DFT-PBEsol predicts that Co2SbPO6 (space group Cmcm) (remark: not the ground state; doubtful: the gap is so narrow that the bands may be crossed or inverted) has a computed electronic band gap of 0.1 eV.
r2SCAN+D3(BJ) gives AgC6F5 (space group Cmcm) (shear strain of +3.38% between the [001] and [100] directions) a computed electronic band gap of 3.2 eV.
DFT-HSE06 gives CdZn2SeTe2 (space group P3m1) a computed electronic band gap of 1.0 eV.
DFT-HSE06 predicts that La3Cu3Sb4 (space group I-43d) ((110) plane strained biaxially by +1.5%) has a computed electronic band gap of 0.5 eV.
AM05 predicts that Ta4WC4 (space group I4/m) has a computed electronic band gap of 0.0 eV.
DFT-r2SCAN gives Mg2TiSiN4 (space group Pmn21) ((001) plane strained biaxially by +0.5%) a computed electronic band gap of 3.0 eV.
HSE06+D3 gives Ca2PbCl6 (space group P-31m) (+1.5% biaxial strain in the (0001) plane, other dimensions held) a computed electronic band gap of 5.1 eV.
B1WC gives BaCrO4 (space group I41/a) (P = 10 GPa) a computed electronic band gap of 4.0 eV. When BaCrO4 (Pnma) at ambient pressure is measured, the band gap is 2.6 eV.
DD-r2SCANH gives NaGeBiTe3 (space group P3m1) (under uniaxial strain of +2% in the [0001] direction, other dimensions fixed) a computed electronic band gap of 1.4 eV.
DFT-r2SCAN predicts that TiCr5Ge2 (space group P-4m2) (P = 12 GPa) has a computed electronic band gap of 0.0 eV.
DFT-PBEsol gives Sr2FeTaO6 (space group P4/mmm) ((001) plane strained biaxially by +1%) a computed electronic band gap of 0.0 eV. In experiments on Sr2FeTaO6 (alloy, Pnma), the band gap is 2.08 eV (nanostructure, diffuse reflectance).
HSE06+D3(BJ) predicts that PtPdSe3S (space group P-1) (P-1 configuration, 42% heteroatomic pairs) (remark: doubtful: the cells may differ in a second way, such as a distortion that only some of them made, so their differences needn't come from the stated change) has a computed electronic band gap of 0.4 eV.
DFT-HSE06 predicts that Ag2CrS2F (space group P-3m1) (noncoplanar tetrahedral spin state) has a computed electronic band gap of 1.7 eV.
DFT-HSE06 gives HfSn4Se10 (space group P-3m1) a computed electronic band gap of 1.2 eV.
DFT-HSE06 predicts that Sr2IrAl2 (space group C2/m) has a computed electronic band gap of 0.0 eV.
r2SCAN+D3(BJ) gives Pt3ZrTeSe7 (space group P3m1) (uniaxial strain ε = +3% along [11-20]) a computed electronic band gap of 0.0 eV.
revTPSS gives NaLaZr2O6 (space group P4/mmm) (in the unit cell of NaLaPb2O6) a computed electronic band gap of 3.1 eV.
WC gives WPd8 (space group I4/mmm) (on the lattice of WRu8) a computed electronic band gap of 0.0 eV.
GW (G0W0@HSE06) predicts that chalcopyrite ZnSiAs2 (space group I-42d) (-1.2% biaxial strain in the (110) plane) has a computed electronic band gap of 1.8 eV. When unstrained ZnSiAs2 (I-42d) is measured, the band gap is 1.7 eV.
DFT (LDA) gives Zn2As2O7 (space group P-1) a computed electronic band gap of 2.1 eV.
MVS gives VFeCoAg (space group Pmmm) (remark: doubtful) a computed electronic band gap of 0.0 eV.
DFT-HSE06 predicts that Ag2MgSiO4 (space group I-4) (P = 8 GPa) has a computed electronic band gap of 2.4 eV.
DFT (LDA) predicts that MoIr3Co2 (space group P-6m2) has a computed electronic band gap of 0.0 eV.
WC predicts that CoAu5 (space group Cmmm) (remark: not the ground state) has a computed electronic band gap of 0.0 eV.
HLE17 predicts that Sr2NbIrO6 (space group Fm-3m) has a computed electronic band gap of 1.7 eV.
r2SCAN0 predicts that K3ScF6 (space group I4/m) has a computed electronic band gap of 9.8 eV.
DFT (LDA) predicts that Y4SnPTe2 (space group P2/m) (P2/m configuration, 46% heteroatomic pairs) has a computed electronic band gap of 0.0 eV.
BEEF-vdW gives Pt5NiAs (space group P4/mmm) a computed electronic band gap of 0.0 eV.
r2SCAN+D3(BJ) predicts that C2INO (space group P-1) has a computed electronic band gap of 2.1 eV.
DFT-r2SCAN predicts that La3TiSb5 (space group P63/mcm) (under uniaxial strain of -3% in the [11-20] direction, other dimensions fixed) has a computed electronic band gap of 0.0 eV.
DD-r2SCANH predicts that GaAl3P3As (space group Pm) has a computed electronic band gap of 2.2 eV.
HISS gives PtCu5Al4 (space group P3m1) a computed electronic band gap of 0.0 eV.